Computed values

[DFT-PBEsol] Zr4Ti2TaBi (Amm2): softest optical mode frequency at q = 0 (negative if unstable) = 65.84 1/cm
[DFT (r2SCAN)] Pb2SnTiO6 (R3m): cell volume per atom = 13 Å3/atom
[TM] Sr3Ga3Ge2TaO14 (P321), +3% biaxial strain in the (0001) plane: calculated band gap = 3.5 eV
[SevenNet-l3i5 (machine-learned potential)] Ni2Cu3 (Immm): softest optical mode frequency at q = 0 (negative if unstable) = 87.96 1/cm
[DFT (r2SCAN)] MnFeRhGe (F-43m), -0.8% biaxial strain in the (111) plane: cell volume per atom = 13 Å3/atom
[hybrid DFT (HSE06)] La2PdNiSn2 (P-6m2): cell volume per atom = 24 Å3/atom
[WC] ordered Hf2.5Zr0.5Se4 (P1), -0.5% uniaxial strain along [001]: calculated band gap = 0.0 eV
[DFT (r2SCAN)] Mn2CoGe (F-43m) (remark: doubtful: the run may have ended in a false, metastable or unconverged electronic or spin state): length of lattice vector a = 5.952 Å, density ρ = 7.604 g/cm3, nearest-neighbor distance averaged over all atoms = 2.577 Å, d_min(Co–first shell) = 2.577 Å, maximum first-shell bond length around cobalt = 2.577 Å; vs measured: a = 5.8 Å (polycrystal, powder XRD)
[DFT-PBEsol] Ba2NiP2 (I4/mmm): electronic density of states near the Fermi level (within about 0.2 eV) = 0.858 states/eV per atom, DOS spin polarization near E_F = -14.40 %, maximum site-projected spin moment = 0.451 μB
[DFT (r2SCAN)] Ca4Bi4O8IBr3 (Cm), -1% biaxial strain in the (010) plane: cell volume per atom = 20 Å3/atom
[MS1] In2PbCl2Br2 (C2/m) (remark: doubtful: it includes the strain energy of another functional's geometry): formation energy per atom = -0.8 eV atom⁻¹
[DFT-PBEsol] AlCu7 (P2/m): mean distance d_avg of the 12 nearest atoms from the Al site = 2.562 Å
[HISS] C22H14N2 (P21/c), at 4.5 GPa: calculated min. direct gap = 2.768 eV
[DFT-PBEsol] TaTiNb5Pd (Immm), -1.2% uniaxial strain along [100]: cell volume per atom = 17 Å3/atom
[DFT (r2SCAN)] AuPbBi (F-43m): electronic density of states near the Fermi level (within about 0.2 eV) = 0.361 states/eV per atom
[rev-vdW-DF2] LiCdI3 (C2/m), -0.8% uniaxial strain along [100]: strain energy per atom = 0.138 meV per atom, uniaxial stress σ (positive in tension) = -0.148 GPa
[SevenNet-0+D3(BJ) (machine-learned potential)] C6H8N2O4S (P21/m): formation energy per atom = -0.6 eV atom⁻¹
[DFT (r2SCAN)] Cr2ZrS4 (C2/m), spins alternating (100) planes: electronic density of states near the Fermi level (within about 0.4 eV) = 0.515 states/eV per atom, maximum site-projected spin moment = 3.311 μB, energy difference ΔE relative to the ferromagnetically initialised solution = 62.61 meV per Cr atom
[mTASK] corundum-type gallium(III) oxide, +6.75% shear strain between [11-20] and [1-100]: onset energy of strong light absorption (abs. coeff. 10/μm) = 5.737 eV, reflectance (589 nm) = 8.632 %, n at 589 nm = 1.832, absorption index k at 589 nm = 0.000, n at 193 nm = 2.052, absorption index k at 193 nm = 0.218; vs measured: Ga2O3 (R-3c): refractive index 2.01 (film, 269 nm, at 633 nm, spectroscopic ellipsometry)
[PET-OMAD-S (machine-learned potential)] AgZnTe2 (Aem2): cell volume per atom = 29 Å3/atom
[PBEsol+DMFT] TiNi7 (P-6m2): largest long-lived d-shell local moment in the paramagnetic state = 0.259 μB, maximum short-time (τ = 0) d-shell moment = 1.615 μB, quasiparticle mass renormalisation = 1.813
[hybrid DFT (HSE06)] Ca3Fe2O5Br2 (I4/mmm), on the lattice of Ca3Fe2O5Cl2: maximum site-projected spin moment = 4.219 μB
[hybrid DFT (HSE06)] YZnIn (P-62m) (remark: doubtful: it includes the strain energy of another functional's geometry): energy difference ΔE with respect to the C2/m phase = 7.74 meV per atom
[MACE-MPA-0 (machine-learned potential)] Ba3GeO4 (P4/mmm): formation energy per atom = -2.1 eV atom⁻¹
[DFT (r2SCAN)] Ba3Zr2O7 (I4/mmm): density ρ = 6.073 g/cm3, nearest-neighbor distance averaged over all atoms = 2.264 Å, length of lattice vector a = 4.204 Å, unit-cell parameter c = 21.85 Å, mean distance d_avg of the 6 nearest atoms from the Zr site = 2.105 Å
[vdW-DF] HgCd6S3Se4 (R3m) (remark: doubtful: it includes the strain energy of another functional's geometry): formation energy per atom = -0.5 eV atom⁻¹
[DFT (r2SCAN)] Rb2BaZn2S4 (P-1), P-1 order with 50% unlike pairs: conduction-band effective mass = 0.31 m0
[DFT (r2SCAN)] CeAg3Bi2 (P-3m1): electronic density of states near the Fermi level (within about 0.2 eV) = 1.540 states/eV per atom, DOS spin polarization near E_F = 97.62 %, maximum site-projected spin moment = 0.928 μB
[DFT (r2SCAN)] Ru2Cu7Al3 (I-4m2), +1% biaxial strain in the (001) plane: length of lattice vector a = 3.723 Å, unit-cell parameter c = 21.66 Å, density ρ = 8.053 g/cm3, nearest-neighbor distance averaged over all atoms = 2.559 Å, d_min(Cu–first shell) = 2.525 Å, maximum first-shell bond length around copper = 2.669 Å
[DFT (r2SCAN)] BaSrRhSn (R3m): formation energy per atom = -0.5 eV atom⁻¹
[HSE06+D3(BJ)] C12F8N4S2 (C2/m): calculated min. direct gap = 1.474 eV, directional harmonic mean hole mass ⟨1/m_h*⟩⁻¹ = 1.496 m0
[OFR2] ordered Hg0.8Zn0.2Te (R-3m) (remark: doubtful: it includes the strain energy of another functional's geometry): formation energy per atom = -0.1 eV atom⁻¹